DFT results

[r²SCAN+U] FeNa2F5 in C2/c, No. 15, T/K = 300: third-order force as a percentage of the second-order force for classical thermal displacements = 22, percentage contribution of four-phonon processes to the scattering of heat-carrying phonons = 26, tunnelling contribution as a percentage of thermal conductivity = 40
[r²SCAN+rVV10] ordered Ba0.25Sr0.75Te in Pm-3m, No. 221, T/K = 600: κ_lat = 3.3 W m⁻¹ K⁻¹, lattice thermal conductivity κl in the absence of isotopic disorder = 3.4 W m⁻¹ K⁻¹, polycrystalline lattice thermal conductivity (100 nm grain size) = 2.4 W m⁻¹ K⁻¹, phonon thermal diffusivity Dph = 3.1 mm²/s, volumetric specific heat at constant volume = 1.07 MJ/(m³ K), Cv-weighted anharmonic phonon linewidth as % of frequency = 2.9
[DFT-r2SCAN] Hf2Ba3O5S2 in I4/mmm, No. 139, T/K = 300: median vg of heat-carrying phonons along the κ_max direction = 2.0 km/s, median lifetime of heat-carrying phonons along the direction of highest thermal conductivity = 7.0 ps
[r²SCAN+rVV10] ordered Hg0.5Zn0.5Se in Pna21, No. 33, T/K = 300: a-axis lattice thermal conductivity of a single 100 nm grain = 0.56 W m⁻¹ K⁻¹, b-axis lattice thermal conductivity of a single 100 nm grain = 0.59 W m⁻¹ K⁻¹, c-axis lattice thermal conductivity of a single 100 nm grain = 0.61 W m⁻¹ K⁻¹
[DFT-r2SCAN] WNa6O6 in R-3, No. 148, T/K = 600: Λ_median of heat-carrying phonons = 7.5 nm, thermal-conductivity-weighted median phonon group velocity = 3.0 km/s, τ_median of heat-conducting phonons = 2.4 ps
[HSE06+SOC] InAsSe3 in C2/m, electrons: Seebeck coefficient (1e+18 cm⁻³ doping, 300 K) = -420 μV/K, Seebeck coefficient (1e+19 cm⁻³ doping, 300 K) = -228 μV/K, Seebeck coefficient (1e+20 cm⁻³ doping, 300 K) = -79 μV/K
[r²SCAN+SOC] SnBa2Se2S2 in P21/m, No. 11, negative charge carriers (e⁻): Seebeck coefficient (1e+18 cm⁻³ doping, 900 K) = -625 μV/K, Seebeck coefficient (1e+19 cm⁻³ doping, 900 K) = -428 μV/K, Seebeck coefficient (1e+20 cm⁻³ doping, 900 K) = -246 μV/K, Seebeck coefficient (1e+21 cm⁻³ doping, 900 K) = -105 μV/K
[HSE06+SOC] NaIO2F2 in Cmcm, No. 63, negative charge carriers (e⁻): peak relaxation-time-normalized power factor at 300 K = 17 ×10¹⁰ W/(m K² s), peak relaxation-time-normalized power factor at 600 K = 30 ×10¹⁰ W/(m K² s), peak relaxation-time-normalized power factor at 900 K = 37 ×10¹⁰ W/(m K² s)
[DFT-r2SCAN] Ag3NSeO3 in R3c, No. 161: refractive index for light polarized perpendicular to the c axis = 2.256, refractive index nc (E ∥ c) = 2.280
[r²SCAN and r²SCAN+rVV10] ordered In0.5Al0.5Sb in P-4m2, No. 115 (remark: signs depend on the cell's orientation): 51 component of the linear electro-optic tensor r = 3.32 pm/V, 13 component of the linear electro-optic tensor r = 2.88 pm/V
[DFT-r2SCAN] K2B6H6 in Fm-3m, No. 225: 1D u_rms(K) at 298 K = 0.160 Å, 1D u_rms(B) at 298 K = 0.152 Å, 1D u_rms(H) at 298 K = 0.233 Å
[HSE06+SOC] Sr2LiGe3 in Fmmm, No. 69, negative charge carriers (e⁻): peak relaxation-time-normalized power factor at 300 K = 2.4 ×10¹⁰ W/(m K² s), peak relaxation-time-normalized power factor at 600 K = 7.0 ×10¹⁰ W/(m K² s), peak relaxation-time-normalized power factor at 900 K = 12 ×10¹⁰ W/(m K² s)
[DFT-r2SCAN] Rh2LaSi2 in I4/mmm, No. 139: Δa/a0 in percent at a ΔV/V0 of 1% = 0.20, relative change in cell parameter c (%) for a relative volume change of 1% = 0.59
[DFT-r2SCAN] InPr2Ge2 in P4/mbm, No. 127: high-energy cut-off of the phonon spectrum = 28 meV
[DFT-r2SCAN] RuTi2Sr3O9 in P-3m1, No. 164: Δa/a0 in percent at a ΔV/V0 of 1% = 0.33, relative change in cell parameter c (%) for a relative volume change of 1% = 0.33
[r²SCAN+rVV10] orthorhombic PbCsBr3 in Pnma, No. 62: V/N = 36.9 A^3/atom [lab value: volume 39.66 Å³/atom (293 K, diffraction)]
[r²SCAN+rVV10] SnPbRb2Cl6 in P21/c, No. 14 (remark: has imaginary modes): maximum imaginary frequency in the phonon spectrum (given as negative) = -23 cm⁻¹, max. phonon frequency = 240 cm⁻¹
[DFT-r2SCAN] Mg4SrBa3F16 in Cm, No. 8, T/K = 300: third-order force as a percentage of the second-order force for classical thermal displacements = 19, percentage contribution of four-phonon processes to the scattering of heat-carrying phonons = 20, tunnelling contribution as a percentage of thermal conductivity = 50
[HSE06+SOC] V2O5 in C2/m, No. 12, negative charge carriers (e⁻): Seebeck coefficient (1e+18 cm⁻³ doping, 300 K) = -639 μV/K, Seebeck coefficient (1e+19 cm⁻³ doping, 300 K) = -441 μV/K, Seebeck coefficient (1e+20 cm⁻³ doping, 300 K) = -249 μV/K, Seebeck coefficient (1e+21 cm⁻³ doping, 300 K) = -93 μV/K
[r²SCAN+SOC] Bi3LuO6 in R-3, No. 148, hole carriers: Seebeck coefficient (1e+18 cm⁻³ doping, 900 K) = 778 μV/K, Seebeck coefficient (1e+19 cm⁻³ doping, 900 K) = 580 μV/K, Seebeck coefficient (1e+20 cm⁻³ doping, 900 K) = 382 μV/K, Seebeck coefficient (1e+21 cm⁻³ doping, 900 K) = 186 μV/K
[HSE06+SOC] RbCu3S2 in C2/m: intrinsic carrier density at 900 K = 5.1e+15 cm^-3
[DFT-r2SCAN] zinc-blende BP in F-43m, No. 216 (remark: signs depend on the cell's orientation): SHG coefficient d14 = -10.3 pm/V
[r²SCAN+U and HSE06] FeSr3O4F in I4/mcm, No. 140: high-frequency relative permittivity = 3.45, ionic part of the relative permittivity = 20.5, refractive index (RI) = 1.86, optical birefringence = 0.056, sub-bandgap reflectance = 0.090, high-frequency polarizability α∞ = 14.1 Å³ per formula unit
[DFT-r2SCAN] LaSiBO5 stillwellite in P31, No. 144, T/K = 600: third-order force as a percentage of the second-order force for classical thermal displacements = 18, percentage contribution of four-phonon processes to the scattering of heat-carrying phonons = 11, tunnelling contribution as a percentage of thermal conductivity = 29